BLYP+D3(BJ) run on ZnCdSSe (space group Cm) finished: volume = 24 Å3/atom
r2SCAN run on La2FeZnO6 (space group R-3) (remark: doubtful) finished: volume = 12 Å3/atom
r2SCAN-L run on SiN2 (space group Pa-3) finished: volume = 7 Å3/atom
r2SCAN+rVV10+SOC run on PbSiTe3 (space group P-31m) finished: volume = 32 Å3/atom
rev-vdW-DF2 run on CoGa2 (space group P4/mmm), (110)-plane biaxial strain: +2% finished: volume = 15 Å3/atom
LDA run on Ti2SSe2Te (space group P3m1) finished: volume = 21 Å3/atom
PET-OMAD-S (machine-learned potential) run on GaBP2 (space group P-4m2), under 8 GPa finished: volume = 14 Å3/atom
rev-vdW-DF2 run on Sb4Se3 (space group R-3m), -2% uniaxial deformation along [1-100] finished: volume = 29 Å3/atom
PBEsol run on In5P3AsSb (space group Cm), (001)-plane biaxial strain: +1.5% finished: volume = 28 Å3/atom
HSE06 run on Heusler MnPd2In, (001)-plane biaxial strain: +1.5% finished: volume = 17 Å3/atom
r2SCAN+SOC run on Y3ScGe4 (space group Cm) finished: volume = 22 Å3/atom
r2SCAN run on BaVNiSb2 (space group I-4m2) finished: volume = 25 Å3/atom
PBEsol run on EuMn2P2 (space group P-3m1) finished: volume = 16 Å3/atom
rMS-RPBEl run on SrS2 (space group I4/mcm) finished: volume = 25 Å3/atom
SOGGA run on Nb3W (space group Fm-3m) finished: volume = 17 Å3/atom
r2SCAN run on Ta2O5 (space group Cmmm), (100)-plane biaxial strain: +1.2% finished: volume = 14 Å3/atom [expt.: unstrained Ta2O5 (Pmmm): volume 12.73 Å³/atom (diffraction)]